Calculated properties

orthorhombic LaScO3 (Pnma) by DFT-HSE06 => calculated direct gap E_g^dir 5.87 eV, density 5.81 g/cm^3, formation energy with respect to competing phases -43 meV per atom; vs observed: band gap = 6.0 eV (onset of optical conductivity), density = 5.786 g/cm³ (perovskite, from unit-cell volume)
orthorhombic Sr₂MnAs₂ (#72) by DFT-HSE06 => calculated direct gap E_g^dir 1.82 eV, calculated E_g (with SOC) 1.74 eV
moganite (SiO₂) (#15) by DFT-HSE06 => calculated direct gap E_g^dir 8.02 eV; vs observed: SiO2 (P42/mnm): optical gap = 8.75 eV (single crystal, 290 K, optical absorption threshold)
rhombohedral Y₂(CN₂)₃ (#167) by DFT-r2SCAN => calculated direct gap E_g^dir 4.49 eV
orthorhombic W₂As₂O₉ (#64) by r2SCANh => calculated direct gap E_g^dir 3.35 eV, calculated E_g (with SOC) 2.87 eV, density 6.29 g/cm^3, formation energy with respect to competing phases 31 meV per atom
HoAlO₃ perovskite by DFT-HSE06 (remark: 4f levels left out) => calculated direct gap E_g^dir 7.64 eV, calculated E_g (with SOC) 7.56 eV
chalcopyrite CdSiAs₂ by DFT-HSE06 => calculated direct gap E_g^dir 1.43 eV, density 5.03 g/cm^3, formation energy with respect to competing phases -42 meV per atom; vs observed: band gap = 1.55 eV, density = 5.12 g/cm³ (chalcopyrite, from lattice constants)
rhombohedral InSiSe₃ (#148) by DFT-HSE06 => calculated direct gap E_g^dir 2.05 eV
orthorhombic V₂O₅ (#59) by DFT-HSE06 => calculated direct gap E_g^dir 4.07 eV, density 3.12 g/cm^3, formation energy with respect to competing phases -34 meV per atom; vs observed: smallest direct gap = 2.3 eV (powder, diffuse reflectance), density = 3.34 g/cm³
RbKCO3 (C2/c) by DFT-HSE06 => calculated direct gap E_g^dir 5.73 eV, calculated E_g (with SOC) 5.73 eV
monoclinic Ag₂P₃ (#12) by DFT-HSE06 => calculated direct gap E_g^dir 1.56 eV
monoclinic AgSbSiO₅ (#15) by r2SCAN0 => calculated direct gap E_g^dir 4.35 eV, density 5.86 g/cm^3, formation energy with respect to competing phases 26 meV per atom
Au2Ga2Te3Se (C2) by HSEsol => calculated direct gap E_g^dir 0.22 eV, calculated E_g (with SOC) 0.07 eV, density 7.46 g/cm^3, formation energy with respect to competing phases 33 meV per atom
Bi2Ti4O11 (C2/c) by r2SCANh => calculated direct gap E_g^dir 3.73 eV, calculated E_g (with SOC) 3.39 eV, density 6.29 g/cm^3, formation energy with respect to competing phases -6 meV per atom; vs observed: optical gap = 3.24 eV (monoclinic, powder, UV-Vis diffuse reflectance), density = 6.1 g/cm³ (single crystal, pycnometric)
orthorhombic Ba₃Ti₂O₇ (#42) by DFT-HSE06 => calculated direct gap E_g^dir 4.03 eV
brannerite-type MgV₂O₆ by r2SCAN+U => calculated direct gap E_g^dir 3.03 eV